DFT results

trigonal Al2BAs3 in P3m1, pressurized to 4.5 GPa by PET-OMat-S (machine-learned potential) -> atomic volume 19.4 A^3/atom
orthorhombic Ti2AgB2 in Cmmm by PBEsol -> atomic volume 11.6 A^3/atom
Ti2AlN MAX phase, (0001) plane strained biaxially by -1% by MS-B86bl -> atomic volume 13.1 A^3/atom
monoclinic Na2TlInBr4 in P2/m, -1.5% uniaxial strain parallel to [100] by HSE06 -> atomic volume 32.1 A^3/atom
monoclinic Nb3RuCN3 in Pm by optPBE-vdW -> atomic volume 11.0 A^3/atom
rhombohedral KScSTe in R3m by optB88-vdW -> atomic volume 27.3 A^3/atom
hexagonal Ti3MgN2 in P63/mmc by PET-MAD-S 1.6 (machine-learned potential) -> atomic volume 12.8 A^3/atom
tetragonal CsAgMgTe2 in I-4m2, +1.5% uniaxial strain parallel to [100] by PBEsol+D3 -> atomic volume 31.7 A^3/atom
L10 VRh by PBEsol -> atomic volume 13.2 A^3/atom; vs experiment: volume 13.58 Å³/atom (diffraction)
monoclinic ordered Ga0.2In0.8As in Cm by r²SCAN -> atomic volume 27.3 A^3/atom
monoclinic Y2AgF8 in C2/m by PET-MAD-S 1.6 (machine-learned potential) -> atomic volume 14.5 A^3/atom
rhombohedral BeCd4SSe4 in R3m by r²SCAN -> atomic volume 25.8 A^3/atom
hexagonal SnHgSe2 in P63mc by r2SCAN+rVV10 -> atomic volume 30.4 A^3/atom
monoclinic Lu3ScN2O3 in Cm by r²SCAN -> atomic volume 14.1 A^3/atom
trigonal NaBaLaBr6 in P3 by r²SCAN -> atomic volume 30.9 A^3/atom
orthorhombic NiGe in Pmmn by HSE06 -> atomic volume 12.9 A^3/atom; vs experiment: NiGe (Pnma): volume 13.40 Å³/atom (diffraction)